First-principles data

BiSbSnTe4 (space group R3m), 2D sheet, 2 monolayers / DFT-PBE (remark: doubtful) / E_vac − E_VBM 4.75 eV
B1 lithium chloride(001) slab, film 12.8 angstroms in thickness / DFT-PBEsol / E_vac − E_VBM 7.04 eV
Al6N5P (space group P3m1), neutral N vacancy (site 5 of 5), 36-atom cell, from the pure elements / PET-OMat-S (machine-learned potential) / formation energy 5.13 eV
lanthanum scandium antimonide LaScSb (space group I4/mmm), (100) face, film 6.7 angstroms in thickness / DFT-PBE (remark: doubtful: it includes the strain energy of another functional's geometry) / surface formation energy 1.02 J m-2
lead cadmium telluride PbCdTe2 (space group R3m), 2D sheet, 2 monolayers / PBE+D3(BJ) / calculated band gap 0.81 eV
ordered Mg0.8Zn0.2O (space group C2/m) / DFT-PBE / unit-cell parameter a 10.01 Å / lattice parameter b 3.021 Å / lattice parameter c 7.393 Å
GeNi2PdPtSi3 (space group Pm) / SCAN (remark: doubtful: it includes the strain energy of another functional's geometry) / excess enthalpy over a mechanical mixture of Pm PtPdNi2Si4 and Pm PtPdNi2Ge4 -0.403 meV atom⁻¹
ordered Zr0.5Ti0.5Si (space group P21/m), substitutional Zn impurity at the Si site (Zn_Si) (next to 2 Si, 4 Ti and 3 Zr), +1% biaxial strain in the (100) plane (indexed on the ordered cell), 25% Zn doping / DFT (r2SCAN) / DOS near E_F (about ±0.4 eV) 0.553 states/eV per atom
α-germanium(II) telluride(11-20) slab (space group R3m), film 6.3 angstroms in thickness / PBE0@PBE / calculated band gap 1.67 eV [expt.: bulk GeTe (R3m): optical gap = 0.5 eV]
Au5CuSn6 intermetallic (space group R-3) / DFT (r2SCAN) / DOS near E_F (about ±0.4 eV) 0.328 states/eV per atom
Li2NiO2 (space group Immm), neutral Li vacancy, 45-atom cell / DFT-PBEsol / calculated largest energy gap near the Fermi level 0.521 eV / calculated occupied-unoccupied gap 0.000 eV
barium iron sulfide BaFe2S3 (space group Cmcm) / DFT-PBE (remark: doubtful) / unit-cell parameter a 8.725 Å / lattice parameter b 10.68 Å / lattice parameter c 5.156 Å / D_calc 4.771 g/cm^3 / mean nearest-neighbour distance 2.340 Å / shortest nearest-neighbor distance 2.158 Å [expt.: a = 8.784, b = 11.219, c = 5.286 Å (diffraction, on the paper's own axes)]
cubic zirconium(III) nitride(001) slab, film 9.1 angstroms in thickness / DFT (LDA) / work function φ 2.51 eV [expt.: ZrN (Fm-3m): work function = 3.9 eV]
ordered Hf0.5Zr0.5O2 (space group I-4m2), neutral interstitial O (O_i), simulation box of 30 atoms / DFT-PBEsol / calculated largest energy gap near the Fermi level 4.245 eV / calculated occupied-unoccupied gap 4.245 eV
LiAlF4 (space group P-43m), (110) surface, 5.9 Å film / DFT-PBEsol / E_vac − E_VBM 9.88 eV
sodium lithium aluminum oxide Na3LiAl4O8 (space group C2), neutral Na-site vacancy (V_Na) (site 2 of 2), simulation box of 32 atoms / hybrid DFT (HSE06) / calculated largest energy gap near the Fermi level 5.230 eV / calculated occupied-unoccupied gap 0.139 eV / net spin magnetic moment per cell 1 Bohr magnetons / maximum local spin moment 0.228 Bohr magnetons
Fe2PtNi9 intermetallic (space group P-3m1) / SevenNet-0 (machine-learned potential) (remark: without LO-TO splitting) / highest phonon wavenumber at q = 0 (without LO–TO splitting) 281 cm-1
CoPtSi4 (space group R-3m), (11-20) surface, 7.7 Å film / DFT-PBE (remark: doubtful: it includes the strain energy of another functional's geometry) / surface formation energy 1.33 J m-2
ordered Hf0.5Ti0.5Si(010) slab (space group P21/m), film 7.4 angstroms in thickness / optB86b-vdW / work function φ 3.96 eV
γ-molybdenum monocarbide, substitutional W impurity at the Mo site (W_Mo), 1/18 substitution / vdW-DF / DOS near E_F (about ±0.4 eV) 0.220 states/eV per atom
Co3GeHf2Si3 (space group Amm2) / MACE-MPA-0 (machine-learned potential) / average volume per atom 14.1 Å³/atom
aluminum indium gallium arsenide Al5In3Ga2As10 (space group Pm) / hybrid DFT (HSE06) (remark: doubtful: it includes the strain energy of another functional's geometry) / excess enthalpy over a mechanical mixture of Cm In4GaAs5 and Cm Al4GaAs5 5.787 meV atom⁻¹
Ti2Mo5 (space group C2/m), (001) surface, 13.9 Å film / DFT-PBEsol / calculated band gap 0.00 eV
GeSeSn2Te2 (space group P3m1), neutral interstitial O atom (O_i), simulation box of 24 atoms / DFT (r2SCAN) / largest host-atom relaxation distance 1.014 Å
scandium aluminum phosphide ScAl2P3 (space group P-6m2), substitutional C impurity at the P site (C_P) (next to 6 Al), 1/12 substitution / MS2 (remark: doubtful: it includes the strain energy of another functional's geometry) / substitution energy E_sub 2.98 eV
palladium platinum sulfide PdPtS2 (space group Pmm2) / DFT-PBEsol (remark: doubtful) / Voigt–Reuss–Hill shear modulus 26.40 GPa / isotropic Young's modulus in the Voigt–Reuss–Hill (VRH) scheme 74.18 GPa / ν (Hill average) 0.405 / longitudinal sound speed in the polycrystalline material 4.472 km/s / transverse acoustic velocity v_T in polycrystalline form 1.786 km/s / Debye characteristic temperature from elastic data 228.4 K
orthorhombic dicobalt phosphide(001) slab, film 9.8 angstroms in thickness / PBE+rVV10L / DOS near E_F (about ±0.2 eV) 1.244 states/eV per atom
lanthanum copper silicide La2CuSi (space group P4/mmm), (110) face, film 10.3 angstroms in thickness / DFT (LDA) (remark: doubtful: it includes the strain energy of another functional's geometry) / surface formation energy 0.93 J m-2
carbon, N at a substitutional site (N_C) in a sheet, 1/32 substitution / r²SCAN+rVV10 (remark: doubtful: the moment doesn't fit the electron count, so bands are partly filled on this k-mesh) / net spin magnetic moment per cell 0.556 Bohr magnetons / maximum local spin moment 0.071 Bohr magnetons
CNTi2(110) slab (space group P4/mmm), film 10.6 angstroms in thickness / PET-OMat-S (machine-learned potential) / surface formation energy 1.27 J m-2
scandium gallium magnesium oxide ScGaMgO4 (space group R3m) / DFT-PBEsol / calculated band gap 2.99 eV
CdZn5S6 (space group P3m1), neutral Zn vacancy (site 3 of 5), 36-atom cell, from the pure elements / DFT-PBE (remark: doubtful: it includes the strain energy of another functional's geometry) / formation energy 3.80 eV